DFT results

Ga4 Ni1 Pd3 Sr2 in P-4m2, #115 by r2SCAN -> volume 19.4 Å³/atom
GeICl in Pnma by r²SCAN+rVV10 -> volume 30.2 Å³/atom
Co1 S5 Y7 in Cmcm, #63 by r2SCAN -> volume 22.4 Å³/atom
RhPt2Cu in P4/mmm by r2SCAN -> volume 14.0 Å³/atom
MnNiPdPt in Pmmm by r2SCAN -> volume 13.8 Å³/atom
Mn2I3Br3 in Pm by r²SCAN+U+rVV10 -> volume 31.8 Å³/atom
Fe1 Pd2 Rh5 in I4/mmm, #139 by r2SCAN -> volume 13.9 Å³/atom
Au2 Sc1 Zn1 in P4/mmm, #123 by r2SCAN -> volume 17.4 Å³/atom
Cu1 Pd5 Sc6 in Immm, #71 by r2SCAN -> volume 17.7 Å³/atom
SrCrCoP2 in I-4m2 by r2SCAN -> volume 17.6 Å³/atom
C<sub>18</sub>H<sub>21</sub>O<sub>6</sub>P in P1, #1 by r²SCAN+rVV10 -> volume 9.2 Å³/atom [measured: volume 9.64 Å³/atom (100 K, diffraction)]
Fe2 Ir1 Mn1 in I4/mmm, #139 by r2SCAN -> volume 12.9 Å³/atom